Simulation summary

compound, symmetry, system, observed, theory, remark, result
monoclinic Al3PAsSb, "Cm, monoclinic", -, -, PBEsol, -, energy of formation -0.35 eV per atom
Ga3AlN2P2, P3m1, "S substituting for N (next to 1 Al and 3 Ga), 12.5% S", -, optB88-vdW, -, calculated gap between filled and empty levels 0.000 eV
scrutinyite (PbO2), -, "(100) facet, slab thickness = 5.1 Å", "bulk PbO2 (β, P42/mnm): optical gap = 1.7 eV", HSE06, -, calculated band gap 1.67 eV
rhombohedral HfTa(11-20), "R-3m, rhombohedral", slab thickness = 10.6 Å, -, r2SCAN, -, work function 3.40 eV
orthorhombic Co2Pd3PtNi2, "Amm2, orthorhombic", -, -, rVV10, doubtful: it includes the strain energy of another functional's geometry, energy of mixing from CoPt2Ni and CoPd2Ni in the Cmmm structure -4.532 meV/atom
orthorhombic ZrSiS, "Cmme, orthorhombic", "neutral Si_{S}, +1.6% biaxial (110) strain, 24-atom supercell, elemental reference states", -, MACE-MPA-0 (machine-learned potential), -, defect formation energy 2.56 eV
monoclinic SnMoS2Se2, "Pm, monoclinic", "atomically thin sheet, thickness of 2 layers", -, PBE+D3(BJ), -, mean distance to the nearest neighbour 2.482 Å; height between the outermost atoms 9.044 Å; mean spacing of the layers 5.821 Å
hexagonal RbFeCl3, "P63/mmc, hexagonal", -, "ordered moment = 2 μB (for Fe, 1.6 K, neutron powder diffraction)", PBEsol, -, density of states within about 0.2 eV of the Fermi level 0.975 states/eV per atom; spin polarisation near the Fermi level -100 %; largest spin moment on one atom 3.416 μB
monoclinic TaNbO5, "C2/m, monoclinic", -, -, PBEsol, -, volume 13.8 Å³ per atom
trigonal ordered Ta0.5Nb0.5S0.5Se1.5, "P3m1, trigonal", "Lu_{Ta}, on 1 of 4 sublattice sites", -, vdW-DF-cx, -, density of states within about 0.4 eV of the Fermi level 0.571 states/eV per atom
orthorhombic BC2N(110), "P2221, orthorhombic", slab thickness = 12.8 Å, -, MACE-MPA-0 (machine-learned potential), -, surface energy 2.20 J/m²
MnP-type CrP, -, -, -, PBEsol, -, calculated band gap 0.00 eV
CsCl-type CsI, Pm-3m, "(110) surface, 9.9 Å film", CsI (Pm-3m): electron affinity = 0.1 eV, PBE+rVV10L, -, electron affinity 1.74 eV
ordered ScSbSe1.5S0.5Te, -, atomically thin sheet, -, PBE, -, energy of mixing from ScSbSe2Te and ScSbS2Te as such sheets -16.21 meV/atom
Ca2AsH, P4/mmm, -, -, PBEsol, -, lattice constant a 4.708 Å; lattice constant c 3.843 Å; density 3.042 g/cm³; mean distance to the nearest neighbour 2.525 Å; mean distance from Ca to its 2 nearest neighbours 2.354 Å
orthorhombic CsRbSiBrI5(010), "Imm2, orthorhombic", slab thickness = 4.0 Å, -, HSE06@PBE, -, electron affinity 4.24 eV
tetragonal SrHfO3, "I4/mcm, tetragonal", -, "SrHfO3 (orthorhombic perovskite, Pnma): density = 7.6 g/cm³", PBEsol, -, lattice constant a 5.708 Å; lattice constant c 8.250 Å; density 7.763 g/cm³; mean distance to the nearest neighbour 2.170 Å; mean distance from Sr to its 8 nearest neighbours 2.724 Å
cubic Ni, "Fm-3m, cubic", -, "a = 3.52 Å (fcc, 298 K), density = 8.9 g/cm³ (cubic, 293 K)", PBEsol, -, lattice constant a 3.467 Å; density 9.351 g/cm³; mean distance to the nearest neighbour 2.452 Å; shortest distance between two atoms 2.452 Å
half-Heusler ZrPdSn, -, "neutral Pd_{i}, 24 atoms/cell", -, r2SCAN, -, calculated gap between filled and empty levels 0.038 eV
zinc-blende InP(110), -, slab thickness = 6.2 Å, -, PBEsol, -, mean distance to the nearest neighbour 2.529 Å; distance between the film's outermost nuclei 4.612 Å; shortest distance between two atoms 2.512 Å
Rh3Al, P63/mmc, -, -, SCAN, -, density of states within about 0.4 eV of the Fermi level 0.838 states/eV per atom
NiAu, R-3m, "neutral Au-on-Ni antisite, 32-atom cell", -, PBE, doubtful, density of states within about 0.4 eV of the Fermi level 1.076 states/eV per atom; spin polarisation near the Fermi level -46.88 %; net spin moment of the cell 5.57 μB
orthorhombic Sb2Se3, "Pnma, orthorhombic", "atomically thin sheet, thickness of 2 layers", Sb2Se3 (Pnma): electron affinity = 4.15 eV, LDA, -, electron affinity 4.63 eV
rhombohedral GeSb2Te4, "R3m, rhombohedral", "atomically thin sheet, thickness of 2 layers", -, LDA, -, cleavage energy 0.46 J/m²